Calculated properties

| Formula | Space group | System | Functional | Remark | Result | measured |
|---|---|---|---|---|---|---|
| TaTiC2 | No. 59 | substitutional tungsten on the titanium site (W_Ti), on 1 of 8 sublattice sites | r2SCAN | - | lattice constant a 3.114 Å; lattice constant b 4.401 Å; lattice constant c 6.218 Å; mean distance from the doped site to its 6 nearest neighbours 2.203 Å; change in volume per atom 0.019 % | - |
| In2Sr | No. 194 | - | PBEsol | - | lattice constant a 5.002 Å; lattice constant c 7.945 Å; density 6.121 g/cm³; mean distance to the nearest neighbour 3.089 Å; shortest distance between two atoms 2.977 Å | - |
| Ga5AlSe3S3 | - | 2D sheet | PBEsol | - | lattice constant a 9.794 Å; lattice constant b 11.04 Å; height between the outermost atoms 3.114 Å | - |
| Ba3NBi | No. 194 | - | PBE | - | lattice constant a 7.765 Å; lattice constant c 6.800 Å; density 5.938 g/cm³; mean distance to the nearest neighbour 2.952 Å; shortest distance between two atoms 2.719 Å | a = 7.611, c = 6.679 Å (2H, BaNiO3 type) |
| LaCuOS | P4/nmm | - | PBE | - | lattice constant a 3.995 Å; lattice constant c 8.556 Å | a = 3.999, c = 8.522 Å (polycrystal, X-ray diffraction) |
| LiCs2Cl3 | No. 11 | substitutional selenium on the chlorine site (Se_Cl) (7-fold site), on 1 of 12 sublattice sites | PBE | - | lattice constant a 4.259 Å; lattice constant b 8.030 Å; lattice constant c 11.99 Å; mean distance from the doped site to its nearest neighbour 2.560 Å; change in volume per atom 2.041 % | - |
| ordered CsCl0.5Br0.5 | No. 166 | substitutional sulfur on the bromine site (S_Br), on 1 of 7 sublattice sites | PBE | - | lattice constant a 5.093 Å; lattice constant c 25.15 Å; mean distance from the doped site to its 6 nearest neighbours 3.633 Å; change in volume per atom -0.420 % | - |
| CdCl2 | P-4m2 | - | PBE+D3(BJ) | - | lattice constant a 4.044 Å; lattice constant c 5.236 Å; density 3.556 g/cm³; mean distance to the nearest neighbour 2.493 Å; mean distance from Cl to its 2 nearest neighbours 2.493 Å | CdCl2 (R-3m): density = 4.05 g/cm³ (298 K) |
| Co3Fe3O8 | No. 166 | - | PBEsol | - | lattice constant a 5.679 Å; lattice constant c 13.96 Å | - |
| TaMnSe2Te2 | No. 187 | substitutional lead on the manganese site (Pb_Mn), on 1 of 4 sublattice sites | rVV10 | not the ground state | lattice constant a 3.620 Å; lattice constant c 13.48 Å; mean distance from the doped site to its 6 nearest neighbours 3.038 Å; change in volume per atom 4.749 % | - |
| BiSc2O4Br | No. 123 | - | PBEsol | - | lattice constant a 3.887 Å; lattice constant c 9.520 Å; density 5.113 g/cm³; mean distance to the nearest neighbour 2.170 Å; shortest distance between two atoms 2.049 Å | - |
| cobalt chloride | No. 12 | - | rVV10 | - | lattice constant a 6.217 Å; lattice constant b 3.560 Å; lattice constant c 6.022 Å | - |